Simulation summary

Formula & Symmetry & Case & Theory & Result & measured \\
\hline
Ca/BeTe stack on (110) germanium (BeTe thickness: 2 atomic layers) & - & - & our DFT code (LDA) & n-type SBH 0.471 eV; work of separation (WoS) 1.45 J m⁻²; pinning parameter S 0.13 & - \\
orthorhombic Lu3Ir & Pnma & - & r²SCAN & calculated band gap 0.00 eV & - \\
cubic Cd4B6O12Te & I-43m & - & r²SCAN & theoretical density 5.29 g/cm3; ΔE vs. competing phases 61 meV/atom; atomisation energy per atom 5.43 eV per atom & - \\
LaPt3Ge2 & P6/mmm & - & r²SCAN & theoretical density 12.89 g/cm3; ΔE vs. competing phases 184 meV/atom; atomisation energy per atom 5.54 eV per atom; electronic density of states at the Fermi level N(EF) 0.66 per eV per atom & - \\
B2 thorium monotelluride(1 1 0) surface & - & - & r²SCAN & γ_surf 0.89 J m⁻² & - \\
BeSiN2 & P41212 & - & r²SCAN & calculated band gap 5.69 eV & - \\
ZnO, doped with 10^20.6 cm⁻³ Li, grown at 1300 °C with anion share 1 & - & - & HSE (33% exact exchange) defect energies in mass-action equations & Fermi energy εF at a temperature of 300 K 0.521 eV; log10 of the solid solubility limit in atoms/cm³ 20.74; supersaturation expressed as a chemical potential difference -0.0245 eV & - \\
tetragonal LaFeGe3 & I4mm & H at an interstitial site & r²SCAN & binding energy Eb of one inserted H atom -0.28 eV; ΔV on adding one H atom 1.5 Å3; change in the cell's net magnetic moment due to a single hydrogen interstitial -0.42 μB & - \\
orthorhombic BaLa2C6 & Fmmm & - & r²SCAN+rVV10 & calculated band gap 0.00 eV & - \\
rhombohedral InZrTe2 & R3m & - & r²SCAN+rVV10 & net spin moment 0.00 Bohr magnetons per atom & - \\
Na-doped CuGaSe2 (10^18 cm⁻³) grown at 575 °C with an anion share of 1 and a Cu share of 1 & - & - & VASP (PBEsol) & log10 of the free hole concentration p in cm⁻³ 20.85; acceptor depth 0.0408 eV; log10 of the compensating charge density in cm⁻³ 18.56 & - \\
tetragonal AgCdSb2O7 & P-4m2 & - & r²SCAN & E_f -1.29 eV per atom & - \\
orthorhombic SmCdSn & Pnma & - & r²SCAN & volume per atom 25.9 Å³/atom & - \\
GeH2(OMe)(NH2), 200 °C & - & - & B3LYP-D3(BJ) saddle energies with OrbMol vibrations in transition-state theory & log10 of the selectivity toward oxide 7.10 & - \\
monoclinic Na2SnTeO6 & P2_1/c & - & r²SCAN+rVV10 & net spin moment 0.00 Bohr magnetons per atom & - \\
cubic lanthanum hexaboride & Pm-3m & - & r²SCAN & volume per atom 10.2 Å³/atom & volume 10.26 Å³/atom (diffraction) \\